According to DD-RSH-CAM, CuNbO3 (C2/m) (+1.5% biaxial strain in the (100) plane) has a calculated band gap Eg of 3.09 eV. Measurements on unstrained CuNbO3 (C2/m) find a band gap of 1.89 eV (powder, diffuse reflectance).
According to SOGGA, Hf1 Ir2 Mg1 (Fm-3m, no. 225) has a calculated band gap Eg of 0.00 eV.
According to evGW@r2SCAN, Ca1 Cl1 O2 Sb1 (P21/m, no. 11) (biaxially strained by +2% in the (001) plane, cell otherwise fixed) has a calculated band gap Eg of 5.68 eV.
According to HSE06+D3(BJ), rock-salt ZnO (Fm-3m) has a calculated band gap Eg of 2.87 eV. In experiments on ZnO (hexagonal), the band gap is 3.3 eV (4 K, direct).
According to HSE06, Nb2 O12 Sc5 (C2/m, no. 12) ((100) in-plane biaxial strain of -0.5%) has a calculated band gap Eg of 0.00 eV.
According to TASK, Al1 As1 Bi1 Ga1 (P3m1, no. 156) (in the GaAlAsSb lattice) has a calculated band gap Eg of 0.00 eV.
At the PBEsol level, Al4 La1 Ti5 (P4/mmm, no. 123) (in the LaSc5Al4 lattice) shows a calculated band gap Eg of 0.00 eV.
According to PBEsol, Bi1 O3 Sc1 (Cc, no. 9) has a calculated band gap Eg of 2.63 eV.
According to HSE12s, Au3 Bi2 In1 (I4/mmm, no. 139) has a calculated band gap Eg of 0.00 eV.
At the B1WC level, 4H-ZnS (P63mc) (-2.4% uniaxial strain along [11-20]) shows a calculated band gap Eg of 3.18 eV. Experiment gives unstrained ZnS (4H, P63mc) a band gap of 3.85 eV.
According to TASK, BeCdSe2 (P-4m2) has a calculated band gap Eg of 2.97 eV.
According to DD-RSH-CAM, Cu1 S2 Y1 (P3m1, no. 156) has a calculated band gap Eg of 2.84 eV.
At the PBEsol level, In2 Na2 Se3 Te1 (C2, no. 5) shows a calculated band gap Eg of 1.35 eV.
At the SCAN level, Zr2S (P-3m1) shows a calculated band gap Eg of 0.00 eV.
At the HSE06 level, Cu1 La1 Pd1 Zn1 (R3m, no. 160) shows a calculated band gap Eg of 0.00 eV.
At the HSE06 level, Cs1 H1 Na1 P1 (P3m1, no. 156) (under 1 GPa pressure) shows a calculated band gap Eg of 2.02 eV.